{"compound": "rock-salt AgBr", "space_group": "Fm-3m", "system": "pressure: 8 GPa", "method": "PET-OMAD-S (machine-learned potential)", "Hill-averaged shear modulus G_H [GPa]": 10.45, "Young's modulus E in the Hill approximation [GPa]": 30.16, "second-order elastic constant C11 [GPa]": 145.8, "second-order elastic constant C12 [GPa]": 58.34, "second-order elastic constant C44 [GPa]": 1.53, "Poisson's ratio (Hill)": 0.443, "measured": "AgBr (Fm-3m) at ambient pressure: Young's modulus 24.7 GPa, C44 7.2 GPa (300 K), Poisson's ratio 0.399; AgBr (NaCl type, Fm-3m) at ambient pressure: C12 32.7 GPa (single crystal, 300 K, adiabatic); AgBr (bromyrite, Fm-3m) at ambient pressure: C11 56.3 GPa (single crystal, 299 K); AgBr (rocksalt, Fm-3m) at ambient pressure: shear modulus 9 GPa"}
{"compound": "InAl2PAs2", "space_group": "I-4m2", "system": "under biaxial strain of +0.75% in the (001) plane", "method": "DFT (PBEsol)", "directional harmonic mean hole mass ⟨1/m_h*⟩⁻¹ [m_0]": 0.200, "elastic strain energy [meV atom⁻¹]": 0.796, "average in-plane normal stress (+ tensile, − compressive) [GPa]": 0.729}
{"compound": "ordered In0.5Ga0.5O", "space_group": "R-3m", "method": "DFT (PBEsol)", "enthalpy of formation [eV per atom]": -1.54}
{"compound": "α-GeTe", "space_group": "R3m", "method": "B3PW91", "theoretical minimum direct energy gap [eV]": 1.422}